DFT results

1. monoclinic ZrMgSi2O7 (space group C2), neutral copper at an interstitial site, 33-atom cell: HSE06 hybrid DFT calculated maximum gap around the Fermi energy 3.205 eV, calculated occupied-unoccupied gap 1.237 eV, total spin magnetic moment of the cell 1 μ_B, maximum local spin moment 0.675 μ_B
2. monoclinic SrB2F8 (space group C2/m), boron-site aluminum, 1 in 8: DFT-LDA calculated maximum gap around the Fermi energy 7.570 eV, calculated occupied-unoccupied gap 7.570 eV
3. In5P2AsSb2 (space group Cm), O substituting for P, 1 in 6: r2SCAN meta-GGA calculated maximum gap around the Fermi energy 0.244 eV, calculated occupied-unoccupied gap 0.000 eV
4. monoclinic AuLiP2 (space group C2/m), phosphorus-site antimony, 8.33% Sb: HSE06 hybrid DFT calculated maximum gap around the Fermi energy 0.734 eV, calculated occupied-unoccupied gap 0.734 eV
5. trigonal Ga4In4P3As5 (space group P3m1): HSE06 hybrid DFT calculated maximum gap around the Fermi energy 0.621 eV, calculated occupied-unoccupied gap 0.621 eV
6. trigonal RhLiSe2 (space group P-3m1), neutral argon at an interstitial site, 36-atom cell: MGGAC calculated maximum gap around the Fermi energy 1.009 eV, calculated occupied-unoccupied gap 1.009 eV
7. alpha-AlF3 (space group R-3c), O substituting for F, 1 in 24: HSE06 hybrid DFT calculated maximum gap around the Fermi energy 4.818 eV, calculated occupied-unoccupied gap 3.885 eV, total spin magnetic moment of the cell 1 μ_B, maximum local spin moment 0.751 μ_B [experiment: undoped AlF3 (R-3c): band gap = 11.0 eV (approximate value)]
8. ordered PtS1.5Se0.5, neutral sulfur-on-selenium antisite defect in a sheet, 36-atom cell: HSE06 hybrid DFT calculated maximum gap around the Fermi energy 2.453 eV, calculated occupied-unoccupied gap 2.453 eV
9. orthorhombic ordered Cd0.75Zn0.25Se (space group Amm2), cadmium-site antimony (site 2 of 2), 1 in 12: r2SCAN meta-GGA calculated maximum gap around the Fermi energy 1.305 eV, calculated occupied-unoccupied gap 0.000 eV
10. trigonal Zn2HgCd3Te6 (space group P3m1), neutral cadmium vacancy defect (site 3 of 3), 36-atom cell: HSE06 hybrid DFT (remark: doubtful) calculated maximum gap around the Fermi energy 1.037 eV
11. α-V2Cu3O8, vanadium-site bismuth, 1 in 4: r2SCAN+D3(BJ) calculated maximum gap around the Fermi energy 0.495 eV, calculated occupied-unoccupied gap 0.495 eV [experiment: undoped V2Cu3O8 (P-1): band gap = 2.18 eV (powder, diffuse reflectance)]
12. cubic TiCa6O8 (space group Fm-3m), neutral calcium vacancy defect, 30-atom cell: revPBE0 calculated maximum gap around the Fermi energy 3.468 eV, calculated occupied-unoccupied gap 1.205 eV, total spin magnetic moment of the cell 2 μ_B, maximum local spin moment 0.445 μ_B
13. low-temperature monoclinic BiPO4, phosphorus-site germanium, 1 in 4: DD-RSH-CAM calculated maximum gap around the Fermi energy 4.078 eV, calculated occupied-unoccupied gap 1.400 eV, total spin magnetic moment of the cell 1 μ_B, maximum local spin moment 0.508 μ_B [experiment: undoped BiPO4 (P21/c): band gap = 3.92 eV (powder, diffuse reflectance)]
14. monoclinic H2CdO2: GW (G₀W₀@HSE06) calculated maximum gap around the Fermi energy 4.182 eV, calculated occupied-unoccupied gap 4.182 eV [experiment: H2CdO2 (P-3m1): band gap = 4.45 eV (nanostructure, 40 nm, optical absorption)]
15. triclinic SbBrCl3 (space group P1), neutral chlorine-on-bromine antisite defect (site 1 of 2), 30-atom cell: r2SCAN+D4 calculated maximum gap around the Fermi energy 2.001 eV, calculated occupied-unoccupied gap 1.736 eV
16. triclinic Pb8S4Se3Te (space group P-1), neutral tellurium-on-lead antisite defect (site 1 of 4), 32-atom cell: HSE06 hybrid DFT calculated maximum gap around the Fermi energy 0.602 eV, calculated occupied-unoccupied gap 0.602 eV
17. beta-BeO, beryllium-site platinum, 3.12% Pt: r2SCAN meta-GGA calculated maximum gap around the Fermi energy 2.654 eV, calculated occupied-unoccupied gap 1.012 eV [experiment: undoped BeO (adamantine): band gap = 10.5 eV (300 K)]
18. SrCa2ZnO4 (space group Cmcm): HSE06 hybrid DFT calculated maximum gap around the Fermi energy 4.633 eV, calculated occupied-unoccupied gap 4.633 eV
19. monoclinic CrAgBaTe3 (space group P21/m), barium-site sodium, 1 in 4: r2SCANh (remark: doubtful: the moment doesn't fit the electron count, so bands are partly filled on this k-mesh) calculated maximum gap around the Fermi energy 0.250 eV, calculated occupied-unoccupied gap 0.000 eV, total spin magnetic moment of the cell 11.5 μ_B, maximum local spin moment 3.505 μ_B
20. tetragonal MgSO4 (space group I-4): HSE03 calculated maximum gap around the Fermi energy 7.233 eV, calculated occupied-unoccupied gap 7.233 eV
21. tetragonal SrCsF3 (space group P4/mbm), neutral native cesium interstitial, 30-atom cell: vdW-DF2 calculated maximum gap around the Fermi energy 6.095 eV, calculated occupied-unoccupied gap 0.000 eV
22. trigonal Pb6S2Se3Te (space group P3m1), neutral selenium-on-sulfur antisite defect (site 1 of 2), 36-atom cell: SCAN calculated maximum gap around the Fermi energy 0.634 eV, calculated occupied-unoccupied gap 0.634 eV
23. tetragonal AlK2H5 (space group P4/mmm), neutral copper at an interstitial site, 32-atom cell: DD-RSH-CAM calculated maximum gap around the Fermi energy 2.273 eV, calculated occupied-unoccupied gap 1.609 eV, total spin magnetic moment of the cell 1 μ_B, maximum local spin moment 0.023 μ_B
24. orthorhombic AlGa3P2As2 (space group Fmm2), phosphorus-site sulfur, 1 in 8: HSE06 hybrid DFT calculated maximum gap around the Fermi energy 1.761 eV, calculated occupied-unoccupied gap 0.000 eV
25. HfZrPtS6 (space group P3m1), neutral S vacancy (site 1 of 6), 36-atom cell: r2SCAN+D3(BJ) (remark: doubtful: the moment doesn't fit the electron count, so bands are partly filled on this k-mesh) calculated maximum gap around the Fermi energy 0.295 eV, calculated occupied-unoccupied gap 0.000 eV
26. tetragonal perovskite HfSrO3, strontium-site iridium, 1 in 6: RS-DDH calculated maximum gap around the Fermi energy 0.712 eV, calculated occupied-unoccupied gap 0.000 eV, total spin magnetic moment of the cell 3 μ_B, maximum local spin moment 2.383 μ_B [experiment: undoped HfSrO3 (cubic perovskite, Pm-3m): band gap = 6.1 eV]
27. NaVF4 (space group P21/c), O substituting for F (site 3 of 4), 1 in 32: HSE06 hybrid DFT (remark: doubtful) calculated maximum gap around the Fermi energy 2.125 eV
28. trigonal WPtSrO6 (space group P312), neutral fluorine at an interstitial site, 27-atom cell: HSE06 hybrid DFT calculated maximum gap around the Fermi energy 1.917 eV, calculated occupied-unoccupied gap 1.917 eV, total spin magnetic moment of the cell 1 μ_B, maximum local spin moment 0.545 μ_B
29. scheelite-type ScVO4 (space group I41/a), Al substituting for V, 1 in 8: DD-RSH-CAM calculated maximum gap around the Fermi energy 2.455 eV, calculated occupied-unoccupied gap 0.000 eV, total spin magnetic moment of the cell 2 μ_B, maximum local spin moment 0.441 μ_B [experiment: undoped ScVO4 (I41/amd): optical gap = 3.49 eV (77 K, lowest band of the luminescence excitation spectrum)]
30. monoclinic PdSe2O5 (space group C2/c), palladium-site silver, 1 in 4: DSH (remark: doubtful) calculated maximum gap around the Fermi energy 3.391 eV
31. monoclinic Lu2O3 (space group C2/m), neutral native lutetium interstitial, 30-atom cell: r2SCAN meta-GGA calculated maximum gap around the Fermi energy 3.438 eV, calculated occupied-unoccupied gap 0.000 eV [experiment: undoped Lu2O3 (Ia-3): band gap = 5.79 eV (optical spectra)]
32. natrochalcite-type NaH3Co2Mo2O10, oxygen-site nitrogen (next to 1 Mo), 1 in 20: HSEsol calculated maximum gap around the Fermi energy 2.059 eV, calculated occupied-unoccupied gap 2.059 eV, total spin magnetic moment of the cell 13 μ_B, maximum local spin moment 2.926 μ_B